SrSe2 (space group I4/mmm)
functional: SevenNet-0 (machine-learned potential)
formation enthalpy: -1.37 eV atom⁻¹

Cd1 Pd2 Zr1 (space group No. 225)
functional: PET-OMAD-S (machine-learned potential)
remark: without LO-TO splitting
highest phonon wavenumber at q = 0 (without LO–TO splitting): 170 cm^-1

Cu4SSeTe2 (space group P3m1)
functional: DFT (PBEsol)
lowest zone-center optical phonon frequency (negative if imaginary): 32.22 cm^-1

Ca2 O7 V2 (space group No. 2)
functional: r2SCAN meta-GGA
a-axis length: 6.662 angstrom
b: 6.942 angstrom
length of lattice vector c: 7.023 angstrom
density ρ: 3.378 g/cm^3
⟨dNN⟩: 1.819 angstrom
distance from oxygen to the closest atom in its first coordination shell: 1.654 angstrom
measured: a = 6.667, b = 6.92, c = 7.016 Å (X-ray diffraction, on the paper's own axes)

Ca1 S1 Se3 Zn3 (space group No. 156)
functional: DFT (PBEsol)
formation enthalpy: -0.89 eV atom⁻¹

Hf1 In1 Mg2 Rh4 (space group No. 123)
functional: DFT (PBEsol)
Hill shear modulus: 79.75 GPa
Young's modulus (Voigt–Reuss–Hill average): 205.8 GPa
C11: 272.8 GPa
C12: 97.59 GPa
C13: 122.5 GPa
C33: 243.5 GPa

Hf1 N2 Zn1 (space group No. 122)
functional: r2SCAN meta-GGA
conduction-band effective mass: 0.61 m_0

GdTeF (space group P4/nmm)
functional: r2SCAN+SOC
remark: doubtful: the gap is so narrow that the bands may be inverted
conduction-band effective mass: 0.36 m_0

As1 H1 Sr1 (space group No. 11)
functional: PET-OMat-S (machine-learned potential)
formation enthalpy: -0.72 eV atom⁻¹

La2 N1 Sc2 Si2 (space group No. 139)
functional: MS-PBEl
formation enthalpy: -1.07 eV atom⁻¹

Co1 Fe3 Ni1 (space group No. 63)
functional: EAM (force field)
remark: doubtful: it relaxed to a cell whose proportions differ from the given one's by over 8%
Hill shear modulus: 59.88 GPa
Young's modulus (Voigt–Reuss–Hill average): 160.1 GPa
maximum zone-centre vibrational frequency of the computational cell: 320.2 cm^-1
alloy formation enthalpy from the Fmmm parent compounds Fe3Co2 and Fe3Ni2: -15.84 meV per atom
Poisson's ratio (Voigt–Reuss–Hill average): 0.337
longitudinal sound velocity vl (polycrystalline): 5.435 km/s

Cd5S2Se2Te (space group R3m)
functional: DFT (PBEsol)
average volume per atom: 27.8 Å^3/atom

Br5 Ca1 I1 Th1 (space group No. 1)
functional: r2SCAN+D3(BJ)
remark: doubtful
hole effective mass (harmonic mean over directions): 3.397 m_0

Co1 Si1 V1 (space group No. 216), (001)-plane biaxial strain: +2.4%
functional: PET-OMat-S (machine-learned potential)
remark: without LO-TO splitting
highest phonon wavenumber at q = 0 (without LO–TO splitting): 364 cm^-1

Cu2 Si1 (space group No. 189)
functional: DFT (PBEsol)
C33: 246.0 GPa
C44: 24.36 GPa
Poisson's ratio (Voigt–Reuss–Hill average): 0.369
longitudinal sound velocity vl (polycrystalline): 5.492 km/s
polycrystalline transverse sound velocity: 2.502 km/s
θD from the mean sound velocity: 367.5 K

Hf1 Ir6 Pt3 Zr2 (space group No. 12)
functional: optB88-vdW
average volume per atom: 16.0 Å^3/atom

MgP4O8 (space group P-1)
functional: r2SCAN+D3(BJ)-ATM
formation enthalpy: -1.53 eV atom⁻¹

As1 Ni1 S4 (space group No. 12)
functional: r2SCAN meta-GGA
electronic DOS in a window of about ±0.2 eV centered on the Fermi energy: 0.555 states/eV per atom

ordered Cd0.5Zn0.5Se0.5Te0.5 (space group No. 24)
functional: Stillinger-Weber (force field)
average volume per atom: 28.1 Å^3/atom

ordered W0.5Mo0.5Si1.75Ge0.25 (space group No. 107), external pressure of 4.5 GPa
functional: DFT (PBEsol)
electronic DOS in a window of about ±0.4 eV centered on the Fermi energy: 0.132 states/eV per atom

Co1 Pd5 (space group No. 123)
functional: DFT (PBEsol)
remark: not the ground state
electronic DOS in a window of about ±0.4 eV centered on the Fermi energy: 1.404 states/eV per atom
Hill shear modulus: 74.20 GPa
Young's modulus (Voigt–Reuss–Hill average): 198.8 GPa
C11: 341.8 GPa
C12: 109.9 GPa
C13: 172.3 GPa

TaPd2Al (space group P4/mmm), +2% biaxial strain in the (001) plane, other dimensions held
functional: r2SCAN meta-GGA
electronic DOS in a window of about ±0.2 eV centered on the Fermi energy: 0.611 states/eV per atom
avg. Fermi velocity vF: 5.452 10⁵ m/s
strain energy per atom: 15.05 meV per atom
half-trace of the in-plane stress tensor (compression negative): 7.639 GPa

Cd1 Pb1 Se3 Sn2 Te1 (space group No. 47)
functional: DFT-LDA
average volume per atom: 26.2 Å^3/atom

ordered Sn0.25Ge0.625Si0.125 (space group No. 160)
functional: DFT (PBEsol)
formation enthalpy: 0.10 eV atom⁻¹

Pb3 Se4 Sn1 (space group No. 65)
functional: HSE06 hybrid DFT
calculated minimum vertical band gap: 0.322 eV

Al2 Bi1 In1 P2 (space group No. 8), cell parameters taken from InAl2P2Sb
functional: r2SCAN meta-GGA
⟨dNN⟩: 2.437 angstrom
average distance from the Bi site to its 4 nearest neighbors: 2.716 angstrom

MnP-type WP (space group Pnma)
functional: HSE06 hybrid DFT
remark: without LO-TO splitting
highest phonon wavenumber at q = 0 (without LO–TO splitting): 439 cm^-1

BaHBrCl (space group Pm), +0.5% biaxial strain in the (001) plane
functional: r2SCAN+D4
average volume per atom: 27.0 Å^3/atom

C1 Hf1 O1 Zr1 (space group No. 123)
functional: HSE06 hybrid DFT
remark: doubtful: it includes the strain energy of another functional's geometry
formation enthalpy: -1.76 eV atom⁻¹

BaAl2AgSi (space group I4mm)
functional: r2SCAN meta-GGA
formation enthalpy: -0.33 eV atom⁻¹

F6 In1 Nb1 (space group No. 225)
functional: DFT (PBEsol)
average volume per atom: 24.9 Å^3/atom

Ca1 In1 La2 S1 (space group No. 123)
functional: MS0
average volume per atom: 32.5 Å^3/atom